Computed values

Task: estimate the PBE+D3 result for the (010) facet of orthorhombic indium gallium antimonide (In2GaSb3) [Imm2] (film thickness 13.5 Å).
Answer: theoretical band gap 0.26 eV

Task: estimate the DFT-PBE result for a (001)-oriented B1 ClLi surface (film thickness 12.8 Å) (remark: doubtful: it includes the strain energy of another functional's geometry).
Answer: specific surface energy 0.10 J/m^2

Q: What does DFT-r2SCAN give for a neutral P monovacancy in tetragonal O4PY (cell size N_atoms = 36)?
A: The average outward displacement of the defect's nearest neighbors is -0.160 angstrom and the largest displacement of a host atom is 0.340 angstrom.

Task: estimate the DFT-r2SCAN result for a neutral Hg monovacancy in wurtzite HgTe [P63mc] (36-atom host supercell, Hg-rich regime).
Answer: energy of formation 1.52 eV

Task: estimate the DFT-PBEsol result for Au2In3Sn [R3m].
Answer: DOS within ~0.4 eV of EF 0.356 states/eV per atom

Q: What does DFT-PBE give for La2NiPd3Zn3Ge3 [P3m1]?
A: The DOS within ~0.4 eV of EF is 0.463 states/eV per atom.

Task: estimate the DFT (LDA) result for the (110) facet of orthorhombic Fe2CoCu intermetallic [Pmmm] (film thickness 8.3 Å).
Answer: theoretical band gap 0.00 eV

Q: What does DFT-PBEsol give for a (11-20)-oriented rhombohedral BrF6K surface [R-3] (film thickness 3.8 Å)?
A: The mean NN distance is 1.987 angstrom, the vertical distance between the film's topmost and bottommost nuclei is 2.619 angstrom and the shortest interatomic distance d_min is 1.880 angstrom.

Task: estimate the DFT (LDA) result for the (010) facet of orthorhombic tungsten iridium oxide (WIrO4) [Cmmm] (film thickness 13.3 Å).
Answer: work function Φ 5.13 eV

Task: estimate the DFT-PBEsol result for the (001) facet of orthorhombic cobalt tungsten phosphide (CoWP) [Pnma] (film thickness 13.5 Å).
Answer: work function Φ 4.44 eV

As measured, Ag (Fm-3m) has a mean surface energy of 1.14 J/m² (crystal-vapour).
Task: estimate the DFT-PBEsol result for a (0001)-oriented hcp Ag surface [P63/mmc] (film thickness 12.0 Å) (remark: doubtful: it includes the strain energy of another functional's geometry).
Answer: specific surface energy 1.00 J/m^2

Q: What does HSE06@PBE give for the (11-20) facet of trigonal potassium sodium chloride (K2NaCl3) [P-3m1] (film thickness 6.5 Å)?
A: The conduction band minimum below the vacuum level is 1.44 eV.

Measurements on GeMn (P213) find an ordered moment of 1.83 μB (B20 cubic, for Mn, 10 K, neutron powder diffraction).
Q: What does DFT-PBEsol give for B20-type GeMn?
A: The maximum atom-resolved spin moment is 2.072 μ_B.

Task: estimate the DFT-PBE result for S incorporated on the Cl sublattice in a sheet of yttrium chloride (YCl) (5.56% S substitution) (remark: doubtful).
Answer: DOS within ~0.4 eV of EF 1.083 states/eV per atom

Q: What does DFT-PBEsol give for tetragonal Fe2Co3 intermetallic [I4/mmm]?
A: The DOS within ~0.4 eV of EF is 0.808 states/eV per atom, the spin polarisation near the Fermi level is -60.62 % and the maximum atom-resolved spin moment is 2.715 μ_B.

Q: What does DFT-PBEsol give for tetragonal calcium niobium titanium oxide (Ca2NbTiO6) [P4/mmm]?
A: The D_calc is 4.383 g cm⁻³, the mean NN distance is 2.113 angstrom, the lattice constant a is 5.529 angstrom, the unit-cell parameter c is 3.928 angstrom and the average distance between Ca and its 12 nearest neighbours is 2.769 angstrom.

Task: estimate the PBEsol+D3(BJ) result for monoclinic calcium cadmium chloride (CaCdCl4) [C2/m] (remark: doubtful).
Answer: hole conductivity effective mass (directional harmonic mean) 1.524 m_e

Task: estimate the PBE+D3(BJ) result for Bi incorporated on the Sn sublattice in rhombohedral cadmium tin fluoride (CdSnF6) [R-3] ((0001)-oriented, in-plane biaxial strain of +3%, 1 of 4 sites doped).
Answer: total magnetization of the cell 1 μ_B and maximum atom-resolved spin moment 0.315 μ_B

Q: What does PBE+D3(BJ) give for a sheet of orthorhombic SSeW [Imm2] (2L)?
A: The conduction band minimum below the vacuum level is 3.78 eV.

Q: What does revPBE give for a (100)-oriented MnP-type GeNi surface (film thickness 13.3 Å) (remark: doubtful: it includes the strain energy of another functional's geometry)?
A: The specific surface energy is 1.50 J/m^2.

Q: What does SevenNet-0+D3(BJ) (machine-learned potential) give for a neutral Sn monovacancy in trigonal titanium tin sulfide (TiSnS4) [P-3m1] (24-atom cell, μi = μi(pure element))?
A: The energy of formation is 3.34 eV.

Task: estimate the RPBE result for the (100) surface of TaNbC2 [C2/m] (17.8 Å film).
Answer: DOS within ~0.2 eV of EF 0.288 states/eV per atom

Q: What does DFT-PBEsol give for rhombohedral ordered K0.5Li0.5NbO3 [R3]?
A: The theoretical band gap is 2.74 eV.

Q: What does DFT-PBEsol give for B incorporated on the C sublattice (site 2 of 2) in trigonal CGeSi2 [P3m1] (25% B substitution)?
A: The DOS within ~0.4 eV of EF is 0.153 states/eV per atom.

Task: estimate the DFT-HSE06 result for a sheet of rhombohedral GeSb2SeTe3 [R3m] (1L nanosheet) (remark: doubtful).
Answer: E_vac − E_VBM 4.46 eV

Q: What does DFT-PBE give for P incorporated on the C sublattice (next to 3 Si) in trigonal C2NbSi [P3m1] (1 out of 16)?
A: The lattice constant a is 3.241 angstrom, the unit-cell parameter c is 11.21 angstrom, the avg. dopant–NN distance (3 neighbors) is 2.219 angstrom and the per-atom volume change ΔV/V0 is 3.081 %.

Q: What does DFT-PBEsol give for the (10-11) facet of hexagonal beryllium fluoride (BeF2) [P6222] (film thickness 10.0 Å)?
A: The specific surface energy is 0.69 J/m^2.

Q: What does DFT-PBEsol give for monoclinic ordered Hf0.5Zr0.5GeO4 [P2] (remark: doubtful)?
A: The hole conductivity effective mass (directional harmonic mean) is 2.511 m_e.

Task: estimate the SevenNet-l3i5 (machine-learned potential) result for cubic ordered Mg0.5Zn0.5Al2O4 [F-43m].
Answer: average volume per atom 9.8 A^3/atom

Task: estimate the MACE-MPA-0 (machine-learned potential) result for a neutral Ga monovacancy (site 3 of 7) in triclinic ordered In0.125Ga0.875As [P1] (32-atom cell, μi = μi(pure element)).
Answer: energy of formation 2.46 eV

Q: What does PET-OMat-S (machine-learned potential) give for YScAlN3 [Pmmm]?
A: The bulk modulus B is 184 GPa.

Q: What does SevenNet-0 (machine-learned potential) give for a neutral Pd monovacancy in tetragonal strontium palladium arsenide (SrPd2As2) [I4/mmm] (25-atom cell, μi = μi(pure element))?
A: The energy of formation is 0.74 eV.